{"compound": "ruthenium monoboride", "space_group": "#194", "method": "HSEsol", "mean density of states in a window of roughly ±0.2 eV centred on EF [states/eV per atom]": 0.500, "average electron speed at the Fermi level [10⁵ m/s]": 5.593}
{"compound": "Sc2Ru3In", "space_group": "Cmmm", "method": "DFT (r2SCAN)", "electrical resistivity at 300 K [μΩ-cm]": 18.0}
{"compound": "Sc3In2AgSe8", "space_group": "#160", "method": "DFT (PBEsol)", "c44 [GPa]": 13.31, "Poisson's ratio (Hill)": 0.371, "speed of sound (longitudinal, polycrystalline) [km/s]": 4.012, "polycrystalline transverse sound velocity [km/s]": 1.818, "Debye temperature from elastic constants [K]": 208.7}
{"compound": "Ti2CuPd5", "space_group": "I4/mmm", "system": "-2.4% biaxial strain in the (001) plane", "method": "TASK", "mean density of states in a window of roughly ±0.2 eV centred on EF [states/eV per atom]": 0.647, "spin polarization near EF [%]": 90.39, "largest local magnetic moment (spin contribution) [Bohr magnetons]": 0.645}
{"compound": "PbCdSSe", "space_group": "#160", "method": "PET-MAD-S 1.6 (machine-learned potential)", "shear modulus (VRH average) [GPa]": 23.39, "VRH-averaged elastic modulus E [GPa]": 62.27, "c11 [GPa]": 89.43, "c12 [GPa]": 48.07, "c13 [GPa]": 46.48, "c33 [GPa]": 91.38}
{"compound": "ZrRuN", "space_group": "#129", "method": "SCAN", "E_form [eV per atom]": -1.17}
{"compound": "Sr5SSe4", "space_group": "I4/mmm", "method": "r2SCAN+D4", "remark": "doubtful: it includes the strain energy of another functional's geometry", "E_form [eV per atom]": -2.40}
{"compound": "YScIn2N4", "space_group": "#10", "system": "+2.4% (001) biaxial strain, out-of-plane dimension fixed", "method": "DFT (PBEsol)", "total energy per atom referenced to zero strain [meV atom⁻¹]": 18.52, "mean in-plane normal stress in the tension-positive convention [GPa]": 9.627}
{"compound": "MgCd2Zn2O5", "space_group": "#44", "method": "PET-OMat-S (machine-learned potential)", "incompressibility [GPa]": 109}
{"compound": "NaBiZr2O6", "space_group": "#44", "method": "AM05", "remark": "doubtful", "me* [mₑ]": 0.80}
{"compound": "zirconium germanate", "space_group": "#65", "method": "DFT (PBEsol)", "V/N [Å3/atom]": 11.1, "measured": "ZrGeO4 (I41/a): volume 10.41 Å³/atom (diffraction)"}
{"compound": "CaZnSi", "space_group": "P4/nmm", "method": "DFT (r2SCAN)", "E_form [eV per atom]": -0.46}
{"compound": "Cd6Se3Te2S", "space_group": "#157", "method": "Stillinger-Weber (force field)", "polycrystalline transverse sound velocity [km/s]": 2.194, "Debye temperature from elastic constants [K]": 236.2}
{"compound": "HfTiTa2Ge2", "space_group": "#107", "method": "LAK", "mean density of states in a window of roughly ±0.4 eV centred on EF [states/eV per atom]": 0.461}
{"compound": "ordered Sn0.875Si0.125", "space_group": "#160", "system": "(11-20)-plane biaxial strain: -0.75%", "method": "r2SCAN+SOC", "mean density of states in a window of roughly ±0.2 eV centred on EF [states/eV per atom]": 0.040}
{"compound": "CaHgO2", "space_group": "R-3m", "method": "DFT (r2SCAN)", "calculated energy band gap [eV]": 2.64}